Calculated properties

- chalcopyrite cadmium tin arsenide: HSE06 calculated band gap 0.21 eV; vs experimental value: band gap 0.26 eV (chalcopyrite, 298 K)
- stannite-type Cu2SiTe4Zn: HSE06 calculated band gap 1.02 eV; vs experimental value: band gap 1.47 eV (tetragonal)
- chalcopyrite GeSb2Zn: HSE06 calculated band gap 0.51 eV
- rhombohedral Ca3CoO6Rh (R-3c): HSE06 calculated band gap 1.55 eV
- orthorhombic AlGa2N3 (Imm2): HSE06 calculated band gap 3.77 eV; vs experimental value: AlGa2N3 (alloy, P63mc): band gap 4.09 eV (film, photoluminescence peak)
- NbBO4 (I41/amd): r2SCAN calculated band gap 3.11 eV
- Rb2KAsBr6 (Fm-3m): HSE06 calculated band gap 3.68 eV
- orthorhombic AuRbTe (Pmma): G0W0 with spin-orbit coupling calculated band gap 1.87 eV
- rhombohedral Sb2SnTe4 (R-3m): HSE06 calculated band gap 0.47 eV
- KNaCl2 (R-3m): r²SCAN+rVV10 calculated band gap 5.79 eV
- CaHgZn2Te4 (I-42m): HSE06 with spin-orbit coupling calculated band gap 1.57 eV
- Mg2BN2Br (C2/c): r2SCAN calculated band gap 3.97 eV